{"formula": "Ag2BaSe4Sn", "sg": "I-42m, No. 121", "xc": "DFT-PBEsol", "mean density of states in a window of roughly ±0.4 eV centred on EF [states/eV per atom]": 0.052}
{"formula": "LuCuO2", "sg": "R-3m", "xc": "SCAN", "calculated band-gap energy [eV]": 2.73}
{"formula": "Zr3S", "sg": "P6322", "xc": "DFT (LDA)", "cell volume per atom [Å³ per atom]": 20.7}
{"formula": "Cr2PtRh5", "sg": "I4/mmm, No. 139", "xc": "DFT-PBEsol", "theoretical density [g/cm3]": 12.73, "mean NN distance [Å]": 2.656, "unit-cell edge length a [Å]": 5.320, "c [Å]": 7.503, "average Cr-site bond length (12 nearest neighbors) [Å]": 2.657}
{"formula": "C20H16Br2", "sg": "P-1, No. 2", "case": "ε_biax = +1.5% in the (001) plane, all other strains zero", "xc": "HISS", "calculated lowest direct bandgap [eV]": 4.696}
{"formula": "Ba2GeZn2", "sg": "C2/c, No. 15", "xc": "PET-OMAD-S (machine-learned potential)", "remark": "doubtful: it relaxed to a cell whose proportions differ from the given one's by over 8%", "cell volume per atom [Å³ per atom]": 27.4}
{"formula": "AgH4C2N3S2", "sg": "P21/c", "xc": "r2SCAN+D3(BJ)", "cell volume per atom [Å³ per atom]": 12.6, "observed": "volume = 12.92 Å³/atom (100 K, diffraction)"}
{"formula": "BaHf2O7Zr", "sg": "C2, No. 5", "xc": "DFT-r2SCAN", "hole effective mass (harmonic mean over directions) [mₑ]": 2.102}
{"formula": "InSb", "sg": "R-3m, No. 166", "xc": "DFT-PBEsol", "bulk modulus K [GPa]": 56, "observed": "InSb (phase not stated): bulk modulus = 47.9 GPa (77.6 K, from single-crystal elastic constants)"}
{"formula": "Fe3Ni", "sg": "P2/m, No. 10", "case": "under uniaxial strain of -1% in the [100] direction", "xc": "LDA (VWN)", "net magnetization [μB/atom]": 1.93}
{"formula": "Bi2MoO6", "sg": "Aea2, No. 41", "xc": "DFT-PBEsol", "cell volume per atom [Å³ per atom]": 13.8, "observed": "Bi2MoO6 (Pca21): volume = 13.64 Å³/atom (diffraction)"}
{"formula": "GaMnPd2", "sg": "Fm-3m, No. 225", "xc": "TM", "cell volume per atom [Å³ per atom]": 14.3}